DFT results

α-magnesium hydride was studied in LDA, where its a-axis lattice constant equals 4.427 angstrom, its cell length c equals 2.976 angstrom, its crystal density equals 1.498 g/cm³ and its average distance from each atom to its closest neighbor equals 1.906 angstrom. In the lab, it shows a = 4.517, c = 3.02 Å (tetragonal) and a density of 1.45 g/cm³ (tetragonal, 298 K).
Within vdW-DF-cx, W4GeSi7 (Amm2) (at 8 GPa) is found to have an electronic DOS in a window of about ±0.4 eV centered on the Fermi energy of 0.120 states/eV per atom.
LiNbO3-type zinc metagermanate (R3c) was studied in PBEsol, where its enthalpy of formation equals -1.62 eV per atom.
WCoP (Pnma) ([010], [001] shear strain component = +2.4%) was studied in r2SCAN, where its average distance from each atom to its closest neighbor equals 2.232 angstrom, its shortest Co–neighbor distance in the first coordination shell equals 2.168 angstrom and its first-shell Co bond distance (max.) equals 2.345 angstrom.
Sc3Li2NaN3Cl3 (Cm) (+2.4% (010) biaxial strain) was studied in HSE06, where its computed lowest direct bandgap equals 4.801 eV.
TiSiC2 (P3m1) was studied in HSE06, where its computed electronic band gap equals 1.86 eV.
Within GW (G0W0 from PBE), Mg2SSe (P-4m2) (ε_[001] = +0.8%, uniaxial) is found to have a computed electronic band gap of 4.26 eV.
GeSb2Se4 (I-4m2) was studied in PBEsol, where its min. optical phonon freq. at Γ (imag. as negative) equals -107.8 cm^-1.
Within r2SCAN, PdLi2H4 (I4/mmm) is found to have a directional harmonic mean hole mass ⟨1/m_h*⟩⁻¹ of 1.409 m_0.
brownmillerite In2Sr2O5 (Ima2) was studied in PBEsol, where its enthalpy of formation equals -2.17 eV per atom.
Ga2BaH2 (P-3m1) was studied in PET-OMat-S (machine-learned potential), where its cell volume per atom equals 17.9 Å^3/atom. As measured, it has a volume of 17.40 Å³/atom (diffraction).
W3MoO12 (Pmm2) (+3% uniaxial strain along [010]) was studied in PBEsol, where its computed electronic band gap equals 0.30 eV.
Within PBE, ZrCu (Cm) is found to have an electronic DOS in a window of about ±0.2 eV centered on the Fermi energy of 0.986 states/eV per atom.
KYF4 (potassium yttrium tetrafluoride) (R-3m) ([0001], [1-100] shear strain component = +3%) was studied in PBE, where its average distance from each atom to its closest neighbor equals 2.313 angstrom, its shortest F–neighbor distance in the first coordination shell equals 2.158 angstrom and its first-shell F bond distance (max.) equals 2.499 angstrom.
Mg3P2 (magnesium phosphide) (Pn-3m) (+0.75% (111) biaxial strain) was studied in PBE (remark: without LO-TO splitting), where its maximum zone-center phonon frequency (no LO-TO splitting) equals 374 cm^-1.
Sn4PbS5 (I4/mmm) (ε_[001] = +1%, uniaxial) was studied in PBEsol, where its mean transverse normal strain equals -0.094 %.
HfSeTe (P3m1) (P = 2 GPa) was studied in PBE+D3(BJ), where its DOS at the Fermi level equals 0.274 states/eV per atom and its mean Fermi speed equals 4.357 10⁵ m/s.
Within PBEsol, GaScY6N8 (P2/m) is found to have a cell volume per atom of 13.3 Å^3/atom.
Ga5PSb4 (P4/mmm) was studied in SCAN (remark: doubtful), where its electronic DOS in a window of about ±0.2 eV centered on the Fermi energy equals 0.455 states/eV per atom.
Within PBE, SnSi7C8 (R3m) (ε_[0001] = -1%, uniaxial) (remark: doubtful: the gap is so narrow that the bands may be inverted) is found to have a directional harmonic mean hole mass ⟨1/m_h*⟩⁻¹ of 0.628 m_0.
Within r2SCAN, HfGeO4 (P4/mmm) (on the lattice of HfSnO4) is found to have an average distance from each atom to its closest neighbor of 2.178 angstrom and a mean Ge-site bond distance (CN = 8) of 2.171 angstrom.
Sr2AlTaO6 (strontium aluminum tantalate) (P4/mmm) was studied in PBE, where its computed lowest direct bandgap equals 1.722 eV.
Within PET-OMat-S (machine-learned potential), TaTi3Si4 (Pmmm) is found to have a min. optical phonon freq. at Γ (imag. as negative) of -25.15 cm^-1.
GeSi7C8 (P3m1) was studied in MACE-MPA-0 (machine-learned potential), where its bulk modulus equals 210 GPa.
Within HSE06@PBE, TaBiPb2O6 (Amm2) is found to have a computed lowest direct bandgap of 2.799 eV.
KFeCl4 (potassium tetrachloroferrate(III)) (P2_1/c) (magnetic ordering: ferromagnetic) was studied in r2SCAN, where its magnetic moment equals 0.83 μB/atom.
CO2 (carbon dioxide) (C2/c) was studied in PBE, where its cell volume per atom equals 7.2 Å^3/atom. When CO2 (Pa-3) is measured, the volume is 14.82 Å³/atom (150 K, diffraction).
Within PBEsol, MnFeCo2 (P4mm) (+1% uniaxial strain along [100]) (remark: doubtful) is found to have a magnetic moment of 0.69 μB/atom.
Within SevenNet-l3i5 (machine-learned potential), Cs2Zn3N2Te (P6/mmm) is found to have a stiffness matrix element C11 of 86.56 GPa, a stiffness matrix element C12 of 62.68 GPa, a stiffness matrix element C13 of -2.73 GPa, a stiffness matrix element C33 of 21.78 GPa and a stiffness matrix element C44 of -2.30 GPa.
ThO2 (thoria) (Fm-3m) was studied in HSE03, where its computed electronic band gap equals 5.88 eV. In experiments on ThO2 (Fm-3m), the band gap is 5.75 eV.
GaB3SbAs3 (R3m) was studied in PET-OMat-S (machine-learned potential), where its min. optical phonon freq. at Γ (imag. as negative) equals 111.8 cm^-1.
AlGaInP3 (Cm) was studied in PBEsol, where its bulk modulus equals 79 GPa.